Simulation summary

Formula  Symmetry  Case  Method  Remark  Result  measured
Rb2NaP  P63/mmc, hexagonal  biaxial ε∥ = -0.75%, (0001) plane  rSCAN  -  energy relative to the unstrained structure 0.547 meV atom⁻¹; avg. in-plane stress (+ = tension) -0.274 GPa  -
Zn3S2Se  P-4m2, tetragonal  -  PET-OMat-S (machine-learned potential)  -  heat of formation -0.78 eV/atom  -
AlRhF6  R-3, rhombohedral  -3% uniaxial strain parallel to [1-100]  DFT (r2SCAN)  -  lowest zone-centre optic mode frequency (negative when imaginary) 176.2 1/cm; average high-frequency dielectric constant 2.715; zero-frequency electronic refractive index (directional average) 1.648  -
LaCu2Zn2  I4/mmm, tetragonal  biaxial ε∥ = +1%, (110) plane  DFT (PBEsol)  -  mean atomic volume 17.6 Å3/atom  -
KLi2P  R3m, rhombohedral  -  PET-OMat-S (machine-learned potential)  without LO-TO splitting  top zone-centre optical mode 457 1/cm  -
ScAuAg2  P4mm, tetragonal  -  DFT (r2SCAN)  -  300 K lattice-scattering resistivity in the basal plane 15.80 micro-ohm cm; 300 K lattice-scattering resistivity along c 11.19 micro-ohm cm; λe-ph 0.303; mean free path of electrons at 300 K 10.30 nm  -
WVN  C2/m, monoclinic  -  DFT (r2SCAN)  -  crystal density 12.22 g cm⁻³; mean distance to the closest neighbouring atom 2.066 angstrom; lattice parameter along the a axis 9.943 angstrom; length of lattice vector b 2.809 angstrom; unit cell dimension c 4.884 angstrom; angle between the a and c axes of the conventional cell 97.46 degrees  -
HfSeH2  R-3m, rhombohedral  biaxial ε∥ = -1%, (0001) plane  optB88-vdW  -  energy relative to the unstrained structure 2.091 meV atom⁻¹; avg. in-plane stress (+ = tension) -2.691 GPa  -
ScRh2NiB  P4/mmm, tetragonal  biaxial ε∥ = -1.5%, (110) plane  DFT (PBEsol)  -  mean atomic volume 12.6 Å3/atom  -
rhombohedral BaTiO3  -  biaxial ε∥ = +0.8%, (0001) plane  DFT (r2SCAN)  -  mean atomic volume 13.2 Å3/atom  unstrained BaTiO3 (R3m): volume 12.83 Å³/atom (diffraction)
Nb2W2CN3  P3m1, trigonal  -  LDA (VWN)  -  electronic density of states near the Fermi level (within about 0.2 eV) 0.261 states/eV per atom  -
TaNb2Sb3  Imm2, orthorhombic  P = 3 GPa  HSEsol  -  calculated energy band gap 0.00 eV  -
SrAu2CuGe  Imm2, orthorhombic  -  DFT (r2SCAN)  -  heat of formation -0.43 eV/atom  -
TiRhP  F-43m, cubic  -  MS2  -  heat of formation -0.90 eV/atom  -
ordered ZnAl0.5Ga0.5PO  Pc, monoclinic  -  hybrid DFT (HSE06)  doubtful: it includes the strain energy of another functional's geometry  enthalpy of mixing ΔH_mix from the Pca21 end members ZnGaPO and ZnAlPO 0.406 meV atom⁻¹  -
Hf5ZrO6  P-6, hexagonal  shear strain of +3% between the [1-100] and [0001] directions  DFT (r2SCAN)  -  mean distance to the closest neighbouring atom 2.150 angstrom; minimum first-shell coordination distance d_min of Zr 2.232 angstrom; maximum distance from Zr to its first-shell neighbors 2.297 angstrom  -
ordered In0.75Al0.25As0.25Sb0.75  R3m, rhombohedral  -  hybrid DFT (HSE06)  -  calculated minimum direct band gap 0.151 eV  -
CrB-type NiB  -  -3% uniaxial strain parallel to [010]  DFT (r2SCAN)  -  lowest zone-centre optic mode frequency (negative when imaginary) 215.6 1/cm  -
rhombohedral BaBiO3  -  +2.25% equibiaxial strain in (11-20), other strain components zero  MN15-L  doubtful: the cells may differ in a second way, such as a distortion that only some of them made, so their differences needn't come from the stated change  calculated energy band gap 0.36 eV  -
Ca5VO6  C2/m  +2% uniaxial strain along [010]  DFT (r2SCAN)  not the ground state  magnetic moment 0.25 μ_B/atom  -
In3TeS2  C2/m, monoclinic  -  HSE06+D3(BJ)  -  hole effective mass mh* harmonically averaged over directions 0.282 m0; Hill-averaged shear modulus GH 14.50 GPa; Young's modulus E in the Hill approximation 37.56 GPa; maximum zone-centre vibrational frequency of the computational cell 309.4 1/cm; enthalpy of mixing ΔH_mix from the R-3m end members InTe and InS 14.45 meV atom⁻¹; ν_VRH 0.295  -
cubic BaFeO3  -  -  hybrid DFT (HSE06)  -  magnetic moment 0.80 μ_B/atom  saturation moment per atom 0.7 μB (cubic perovskite, powder, in a saturating field, magnetisation)
Ta2Ru  I4/mmm, tetragonal  -  DFT (PBEsol)  -  mean atomic volume 16.2 Å3/atom  -
CsPbBr3  R-3c  -3% biaxial strain in the (0001) plane  TASK  -  calculated minimum direct band gap 3.190 eV  -